According to PBEsol, tetragonal ordered Sn0.5Ge0.25Si0.25As [I-42m] (remark: doubtful: it relaxed to a cell whose proportions differ from the given one's by over 8%) has a volume per atom of 24.2 Å^3/atom.
According to PBEsol, KNaAg2Te2 [P-3m1] has a bulk modulus B0 of 27 GPa.
At the r2SCAN level, CdZn2Se3 [Imm2] (remark: without LO-TO splitting) shows a maximum zone-center phonon frequency (no LO-TO splitting) of 216 cm-1.
According to HSEsol+SOC, trigonal PbSiSn [P-3m1] has a volume per atom of 30.4 Å^3/atom.
At the r2SCAN+rVV10 level, orthorhombic CoNi4Pd [Cmmm] (under biaxial strain of +1.5% in the (001) plane) shows a magnetic moment of 0.89 μB per atom.
At the MACE-MPA-0 (machine-learned potential) level, cubic AsBO4 [F-43m] shows a volume per atom of 15.9 Å^3/atom. In the lab, AsBO4 (P3121) shows a volume of 10.25 Å³/atom (diffraction).
At the BEEF-vdW level, hexagonal Al2Ti [P63/mmc] shows a volume per atom of 16.0 Å^3/atom. In experiments on Al2Ti (Cmmm), the volume is 16.09 Å³/atom (diffraction).
According to LDA, cubic AuPtTi6 [Pm-3] (remark: doubtful: it includes the strain energy of another functional's geometry) has a formation energy of -0.55 eV/atom.
According to r2SCAN, Fr2Tl2I3Br [Pm] (-1% uniaxial strain along [001]) has a lowest zone-centre optic mode frequency (negative when imaginary) of 10.61 cm-1.
At the MACE-MPA-0 (machine-learned potential) level, TiCo2Ge [Fm-3m] shows a volume per atom of 12.2 Å^3/atom.
According to HSE06, rhombohedral GaIr3La2 [R-3m] (remark: doubtful: it includes the strain energy of another functional's geometry) has a formation energy of -0.85 eV/atom.
According to DD-RSH-CAM, tetragonal Hf2O5Sc2Se2 [I4/mmm] has a calculated energy band gap of 2.81 eV.
According to MS2, Hf3Ga [Pm-3n] (remark: doubtful: it includes the strain energy of another functional's geometry) has a formation energy of -0.22 eV/atom.
At the PBEsol level, tetragonal AlNbTa [I4mm] shows a volume per atom of 17.0 Å^3/atom.
According to PBEsol, tetragonal AuPdZr4 [P4/mmm] has a lowest zone-centre optic mode frequency (negative when imaginary) of 60.95 cm-1.
According to TM, cubic GeNbNi [F-43m] has a calculated energy band gap of 0.00 eV.
According to PET-OMAD-S (machine-learned potential), triclinic ordered MgSi0.5Ge0.5P0.5Sb1.5 [P1] has a volume per atom of 27.8 Å^3/atom.
At the HSE06 level, tetragonal CdCu2S4Ti [I-42m] shows a ρ of 4.222 g/cm³, a mean nearest-neighbour (NN) spacing of 2.325 Å, an a-axis length of 5.541 Å, a c-axis lattice parameter of 10.65 Å and an average of the 4 shortest interatomic distances from the Cd site of 2.541 Å.
According to HSE06, Li2CdSnBr6 [R3] (-0.75% biaxial strain in the (10-10) plane) has a lowest zone-centre optic mode frequency (negative when imaginary) of 47.43 cm-1.
According to SevenNet-0 (machine-learned potential), cubic NbPdTi2 [Fm-3m] has a lowest zone-centre optic mode frequency (negative when imaginary) of 100.2 cm-1.
According to PET-OMAD-S (machine-learned potential), tetragonal Ga2SbSe4 [I4/m] (at the lattice parameters of Ga2SbS4) (remark: without LO-TO splitting) has a maximum zone-center phonon frequency (no LO-TO splitting) of 293 cm-1.
At the MACE-MPA-0 (machine-learned potential) level, rhombohedral HfMgO6Sc2 [R3] shows an elastic stiffness c44 of 78.55 GPa, a Poisson's ratio (Voigt–Reuss–Hill average) of 0.282, a speed of sound (longitudinal, polycrystalline) of 6.886 km s⁻¹, an aggregate shear-wave velocity VS of 3.795 km s⁻¹ and a θD from the mean sound velocity of 552.0 K.
According to HSEsol, rhombohedral Pd3Se2 [R32] (P = 2.5 GPa) has a calculated energy band gap of 0.00 eV.
According to HSE06, tetragonal Be4CdS5 [I-4m2] (remark: doubtful: it includes the strain energy of another functional's geometry) has a formation energy of -1.03 eV/atom.